tantalum disilicide [I4/mmm, no. 139], using the ZrSi2 cell parameters by PBE => electronic density of states near the Fermi level (within about 0.2 eV) 0.296 states/eV per atom, mean Fermi velocity ⟨v_F⟩ 6.893 10⁵ m/s
ordered Ge0.25Si0.75O2 [P3, no. 143], [1-100] axis strained by -4.5%, remaining dimensions unchanged by PBE => theoretical band-gap energy 4.60 eV
Bi2InSbSe6, two-dimensional (2D) nanosheet by PBEsol (remark: doubtful) => EA 5.06 eV
TaCu [P4/nmm, no. 129] by PBE (remark: without LO-TO splitting) => ω_max(Γ) 194 cm^-1
hexagonal cesium magnesium chloride, biaxially strained by -4.5% in the (0001) plane by optB88-vdW => volume 25.4 Å³ per atom
K2AuInI6 [P4/mmm, no. 123], at p = 4 GPa by PBE+D3(BJ) (remark: doubtful) => electronic density of states near the Fermi level (within about 0.2 eV) 0.102 states/eV per atom
indium phosphide by GW (G0W0 from LDA) => theoretical direct gap E_g,dir 1.236 eV; vs expt.: band gap 1.42 eV
ordered In0.5Al0.5N [P3m1, no. 156], -0.5% [0001] uniaxial strain by PBEsol => volume 12.9 Å³ per atom
MnP-type nickel monosilicide, +1.2% [001] uniaxial strain by PW91 => volume 12.3 Å³ per atom; vs expt.: unstrained NiSi (Pnma): volume 12.09 Å³/atom (diffraction)
MoGeSi [I4mm, no. 107], [110] axis strained by +4.5%, remaining dimensions unchanged by PBE => average distance from each atom to its closest neighbor 2.633 angstrom, d_min(Mo–first shell) 2.643 angstrom, d_max from Mo to its first coordination shell 2.777 angstrom
InAlO3 [R32], +2% biaxial strain in the (10-10) plane by HSE06@PBE => theoretical direct gap E_g,dir 4.318 eV
CuInAsCl [I212121, no. 24], biaxially strained by +1.2% in the (001) plane by PET-MAD-S 1.6 (machine-learned potential) => volume 24.6 Å³ per atom
zinc blende Si0.5Ge0.5 [F-43m, no. 216] by PBEsol (remark: without LO-TO splitting) => ω_max(Γ) 406 cm^-1; vs expt.: Si0.5Ge0.5 (diamond-type random alloy, Fd-3m): highest zone-centre phonon 490 cm⁻¹ (film, 300 K, Raman scattering)
CoNi4Si10 [R-3m], +2.4% biaxial strain in the (0001) plane by LDA => cell length a 3.863 angstrom, c-axis lattice parameter 45.56 angstrom, density 4.862 g/cm3, average distance from each atom to its closest neighbor 2.299 angstrom, d_min(Ni–first shell) 2.294 angstrom, d_max from Ni to its first coordination shell 2.366 angstrom
WC-type niobium nitride [P-6m2, no. 187] by rSCAN (remark: doubtful: it includes the strain energy of another functional's geometry) => formation enthalpy -1.37 eV per atom; vs expt.: NbN (phase not stated): formation enthalpy -59 kcal/mol (298 K)
Ga5P2As2Sb [Cm] by LDA (remark: doubtful: it includes the strain energy of another functional's geometry) => formation enthalpy -0.29 eV per atom